First-principles data

In the lab, unstrained NiB (Cmcm) shows a volume of 8.02 Å³/atom (diffraction). PET-MAD-S 1.6 (machine-learned potential) gives CrB-type nickel monoboride (under uniaxial strain of +1.5% in the [001] direction) a volume of 8 Å3/atom.

Experiment gives FePO4 (P3121) a volume of 13.73 Å³/atom (diffraction). DFT-LDA gives ferric orthophosphate (No. 63) (ferromagnetic (001) planes stacked antiferromagnetically) a volume of 10 Å3/atom.

MACE-MPA-0 (machine-learned potential) predicts that Sr2ZrTiO6 (P4mm) has a volume of 14 Å3/atom.

GFN1-xTB (tight binding) predicts that AlB5P6 (P-62m) (at 4 GPa) has a volume of 15 Å3/atom.

In experiments on CdS (P63mc), the volume is 25.12 Å³/atom (diffraction). SevenNet-0 (machine-learned potential) gives wurtzite cadmium monosulfide (No. 186) a volume of 26 Å3/atom.

PET-OMAD-S (machine-learned potential) predicts that InGaSe2 (I4/mcm) has a volume of 25 Å3/atom.

DFT (PBE) predicts that ordered In0.25Ga0.75Sb (No. 156) (ε_biax = -3% in the (0001) plane) has a volume of 30 Å3/atom.

DFT (PBEsol) gives ordered Na2MgSe0.5S1.5 (No. 42) a volume of 25 Å3/atom.

PBE+D3(BJ) gives 1T-hafnium(IV) sulfide (No. 164) (ε_biax = -1.5% in the (0001) plane) a volume of 21 Å3/atom.

As measured, unstrained KYS2 (R-3m) has a volume of 25.54 Å³/atom (293 K, diffraction). DFT (PBEsol) predicts that KYS2 (R-3m) (+1.5% uniaxial strain along [11-20]) has a volume of 25 Å3/atom.

revPBE predicts that Al1 Bi2 O6 Ti1 (No. 123) has a volume of 12 Å3/atom.

DFT (PBE) gives Ge2Sn2SeTe3 (P4/mmm) a volume of 29 Å3/atom.